Computed values

| crystal | space group | system | theory | remark | result | lab value |
|---|---|---|---|---|---|---|
| CsK2RbAu2P2 | Pm | +2% biaxial strain in the (001) plane, other dimensions held | PBEsol | without LO-TO splitting | top optical phonon 304 cm-1 | - |
| Ge4F4I3Br | Cm, No. 8 | - | rVV10 | - | energy of formation -1.46 eV/atom | - |
| Ta4GaGeC2 | P-6m2, No. 187 | - | PBEsol | without LO-TO splitting | top optical phonon 672 cm-1 | - |
| K2NaNbSe4 | I-42m | - | HISS | - | mean electron mass 0.84 m_e | - |
| L12 Ni3Ge | Pm-3m | - | LDA | - | density of states within about 0.4 eV of the Fermi level 0.680 states/eV per atom | - |
| TiTaNi2Al4 | Pmm2, No. 25 | -3% uniaxial strain along [001] | r²SCAN | - | density of states within about 0.2 eV of the Fermi level 0.772 states/eV per atom; energy relative to the unstrained cell 8.205 meV/atom; uniaxial stress, positive in tension -5.475 GPa | - |
| TaV5C3 | R3, No. 146 | - | PET-MAD-S 1.6 (machine-learned potential) | without LO-TO splitting | top optical phonon 739 cm-1 | - |
| SrFeCoSi2 | I-4m2 | +2.25% biaxial strain in the (001) plane | HSE06 | - | computed band gap 0.00 eV | - |
| CaTiO3 | R-3, No. 148 | - | rigid-ion Morse (force field) | - | volume 12.4 Å³/atom | CaTiO3 (Pnma): volume = 11.18 Å³/atom (diffraction) |
| In2Ga2AsP3 | Pm, No. 6 | - | HISS | - | computed band gap 2.01 eV | - |
| Ag3NbS4 | I-43m | - | r²SCAN+rVV10 | - | hole mass (harmonic mean over directions) 0.958 m_e | - |
| AsSeCl | P21/m, No. 11 | - | LDA | - | computed smallest direct gap 1.104 eV | - |